Computed values

Within LDA, ordered AlAs0.5Sb0.5 (#25) (at the lattice parameters of Ga2AsSb) is found to have a theoretical direct band gap of 0.918 eV.
Within LAK, ordered In0.4Al0.6As0.8Sb0.2 (#8) (at the lattice parameters of Ga2Al3As4Sb) is found to have a theoretical direct band gap of 1.586 eV.
ordered ZnS0.5Se0.5 (#8) was studied in r²SCAN, where its theoretical direct band gap equals 2.172 eV.
Within PBE0, 2H-Si0.5Ge0.5 (+1.6% equibiaxial strain in (10-10)) is found to have a theoretical direct band gap of 1.674 eV.
Within HSE03, HfSiC2 (#186) is found to have a theoretical direct band gap of 1.621 eV.
ordered Cd0.5Zn0.5Te (#115) (uniaxial [100] strain of -1.5%) was studied in HSE06@PBE, where its theoretical direct band gap equals 1.643 eV.
Within HSE06, GaAlO3 (#161) is found to have a theoretical direct band gap of 5.866 eV. Experimentally, GaAlO3 (alloy, R-3c) has a band gap of 6.45 eV (film, XPS energy-loss onset).
Within HSE06@PBE, rutile MgF2 (P42/mnm) (+1.6% biaxial strain in the (001) plane) is found to have a theoretical direct band gap of 8.998 eV. When unstrained MgF2 (P42/mnm) is measured, the band gap is 12.2 eV.
GaB3N3P (Cm) was studied in BLYP, where its theoretical direct band gap equals 1.494 eV.
Within PBE0, zinc-blende GaAs (F-43m) is found to have a theoretical direct band gap of 1.464 eV. Experiment gives it a band gap of 1.42 eV (300 K, bulk).
Within r²SCAN0, SnPtS2Se2 (#6) is found to have a theoretical direct band gap of 1.874 eV.
TlBiTe2 (thallium bismuth ditelluride) (#166) was studied in r²SCAN, where its theoretical direct band gap equals 0.680 eV.
SnGe4Si (#5) (+1.8% shear deformation between [100] and [010]) was studied in mBJ, where its theoretical direct band gap equals 0.792 eV.
Within rev-vdW-DF2, wurtzite aluminium nitride (uniaxial [11-20] strain of -2.25%) is found to have a theoretical direct band gap of 4.512 eV. When unstrained AlN (wurtzite, P63mc) is measured, the band gap is 6.2 eV (300 K, direct).
A two-dimensional (2D) nanosheet of BiTeI (bismuth tellurium iodide) (under an in-plane biaxial strain of +1%) was studied in HSE03, where its theoretical direct band gap equals 2.325 eV.
ordered Ga1.5Al0.5O3 (#8) (+1.5% strain along the [001] axis, no transverse cell relaxation) was studied in PBE+D3, where its theoretical direct band gap equals 2.360 eV. Experiment gives Ga1.5Al0.5O3 (alloy, monoclinic beta, C2/m) a band gap of 5.15 eV (film, XPS energy loss onset).
ordered Mg0.5Zn0.5S0.75Se0.25 (#156) (-0.8% equibiaxial strain in (0001)) was studied in PBEsol+D3(BJ), where its theoretical direct band gap equals 1.776 eV.
Within HSE06@PBE, ordered GeS0.25Se0.75 (#6) (uniaxial [010] strain of -0.75%) (remark: doubtful: the step to a band edge, which was taken from another method's bands, may not hold here) is found to have a theoretical direct band gap of 1.488 eV.
tetragonal bismuth(III) oxyiodide (#129) was studied in LDA, where its theoretical direct band gap equals 1.729 eV. In experiments on it, the smallest direct gap is 1.94 eV (298 K, optical absorption).
Within WC, ordered K0.5Cs0.5Cl0.5I0.5 (#123) (pressurized to 1 GPa) is found to have a theoretical direct band gap of 4.275 eV.
Within RPBE, BaAl2SnO6 (#155) is found to have a theoretical direct band gap of 0.404 eV.
NaLiB2O4 (I-4) (-2.4% uniaxial strain along [110]) was studied in HSE06@PBE, where its theoretical direct band gap equals 8.610 eV.
Li2GeO3 (lithium metagermanate) (#36) was studied in PBE, where its theoretical direct band gap equals 3.421 eV. As measured, Li2GeO3 (Cmc21) has an optical gap of 6.0 eV.
Rb2PdCl4 (rubidium tetrachloropalladate(II)) (#123) (+2.4% equibiaxial strain in (001)) was studied in BLYP, where its theoretical direct band gap equals 1.573 eV.